## Ag3PS4 (Pmn21)
G0W0 with spin-orbit coupling results
computed band gap: 2.3 eV
experiment: optical gap 2.43 eV (at room temperature, by diffuse reflectance)

## half-Heusler ZrIrAs (F-43m)
r2SCAN results
bulk modulus: 170 GPa